Calculated properties

With r²SCAN, we obtain for a Cr_Pt center in fluorite-type PtSn₂ (#225) (1/8 substitution) a lattice parameter a of 6.477 Å, an avg. dopant–NN distance (8 neighbors) of 2.790 Å and a relative change in mean atomic volume of -0.181 %.
When MgSO4 (Pnma) is measured, the volume is 11.35 Å³/atom (293 K, diffraction). With SevenNet-0+D3(BJ) (machine-learned potential), we obtain for magnesium sulphate (#141) a volume of 10 A^3/atom.
With r²SCAN, we obtain for Sb substituting for Se in MgBeSe2 (I-42d) (1 in 16) a lattice parameter a of 5.666 Å, a c lattice constant of 10.83 Å, an avg. dopant–NN distance (2 neighbors) of 2.407 Å and a relative change in mean atomic volume of 1.891 %.
With r²SCAN, we obtain for Tl3 Yb1(111) surface (#221) (d_slab = 5.4 Å) (remark: doubtful: two programs disagree under PBEsol) a near-Fermi-level density of states (DOS, window half-width ≈ 0.2 eV) of 0.458 states/eV per atom.